Computed values

Ga2TeSe (No. 187) was studied in PBE+D3(BJ), where its lattice constant a equals 3.934 Å and its lattice constant c equals 16.41 Å.
Within PBEsol, Cs2SBr3I3 (No. 160) is found to have a lattice constant a of 7.765 Å, a lattice constant c of 18.82 Å, a density of 4.655 g/cm³, a mean distance to the nearest neighbour of 2.876 Å and a mean distance from Cs to its 12 nearest neighbours of 3.872 Å.
Within PET-MAD-S 1.6 (machine-learned potential), Rb2PdAgF6 (I4/mmm) (remark: without LO-TO splitting) is found to have a highest zone-center phonon frequency of 463 cm⁻¹.
Within vdW-DF-cx, neutral tin on the germanium site (site 5 of 6) in SnGe3 (No. 156) (simulation box of 32 atoms) (remark: doubtful) is found to have a density of states within about 0.4 eV of the Fermi level of 0.125 states/eV per atom.
HgIn(11-20) (No. 166) (film 7.4 angstroms in thickness) was studied in PBE+D3 (remark: doubtful: it includes the strain energy of another functional's geometry), where its surface energy equals 0.52 J/m².
chalcopyrite NaPN2 (I-42d) was studied in PET-MAD-S 1.6 (machine-learned potential), where its volume equals 10.7 Å³ per atom. Experimentally, it has a volume of 10.78 Å³/atom (diffraction).
Copper substituting for zinc (site 1 of 2) in MgCdZnO3 (No. 156) (Cu doping level: 25%) was studied in PBE (remark: doubtful), where its net spin moment of the cell equals 1.062 μB and its largest spin moment on one atom equals 0.654 μB.
Within PBE, Si2CGe(11-20) (No. 156) (film 5.1 angstroms in thickness) (remark: doubtful: it includes the strain energy of another functional's geometry) is found to have a surface energy of 0.50 J/m².
InAlPSb (No. 156) was studied in PET-OMat-S (machine-learned potential) (remark: without LO-TO splitting), where its highest zone-center phonon frequency equals 325 cm⁻¹.
Within PBE, MoRu(11-20) (No. 187) (film 9.6 angstroms in thickness) is found to have a work function of 4.32 eV.
KYS2(11-20) (No. 166) (film 6.1 angstroms in thickness) was studied in HSE06, where its electron affinity equals 2.02 eV.
CsBi (No. 14) was studied in PBE, where its calculated widest gap near the Fermi level equals 0.307 eV and its calculated gap between filled and empty levels equals 0.307 eV.
Within PBEsol, InGaSTe(1 0 0) (No. 31) (film 6.1 angstroms in thickness) is found to have an ionization potential of 5.11 eV.
Within r²SCAN, a neutral vacancy on the nickel sublattice in Zr2Ni (No. 140) (supercell size: 24 atoms, chemical potential limit: Ni-rich) (remark: doubtful: it includes the strain energy of another functional's geometry) is found to have a formation energy of 1.73 eV.
Within r²SCAN, silver substituting for mercury in HgBa2CuO4 (No. 123) (1/4 substitution) is found to have a density of states within about 0.4 eV of the Fermi level of 0.110 states/eV per atom.
Within PBEsol, bromine substituting for chlorine in Rb2SbCl6 (No. 225) (1/24 substitution) is found to have a substitution energy of 0.22 eV.
Gallium substituting for germanium (site 1 of 2) in SnGe2SiO8 (No. 35) (1/4 substitution) was studied in LDA (remark: doubtful: it includes the strain energy of another functional's geometry), where its substitution energy equals 1.23 eV.
Within WC, As substituting for Ge (next to 1 Pb and 3 Si) in PbSi2Ge3 (P3m1) (under +0.75% of biaxial strain in the (0001) plane ({111} on the underlying cubic axes), 1 in 12) is found to have a density of states within about 0.4 eV of the Fermi level of 0.231 states/eV per atom.
AlFe3Co2Ni2 (No. 107) was studied in EAM (force field), where its shear modulus (Hill average) equals 57.13 GPa, its Young's modulus (Hill average) equals 151.4 GPa, its highest zone-centre vibration of the computed cell equals 335.2 cm⁻¹, its energy of mixing from Fe2CoNi and Al2CoNi in the P4/mmm structure equals -70.41 meV/atom, its Poisson's ratio (Hill average) equals 0.325 and its longitudinal speed of sound in a polycrystal equals 5.410 km/s.
Within PBE, vanadium substituting for molybdenum in MoWO6 (No. 99) (1/4 substitution) is found to have a calculated widest gap near the Fermi level of 0.370 eV and a calculated gap between filled and empty levels of 0.000 eV.
Mg3Sc(1 1 1) (No. 221) (film 7.8 angstroms in thickness) was studied in r²SCAN, where its density of states within about 0.2 eV of the Fermi level equals 0.841 states/eV per atom.
A neutral vacancy on the nickel sublattice in LiNiAl2 (No. 225) (simulation box of 32 atoms) was studied in r²SCAN, where its density of states within about 0.4 eV of the Fermi level equals 0.237 states/eV per atom.
Within PET-OMAD-S (machine-learned potential), Zr4CAs4 (No. 139) (remark: without LO-TO splitting) is found to have a highest zone-center phonon frequency of 330 cm⁻¹.
AuCuSn8(0 1 0) (No. 21) (film 18.3 angstroms in thickness) was studied in PBEsol (remark: doubtful: it includes the strain energy of another functional's geometry), where its surface energy equals 0.52 J/m².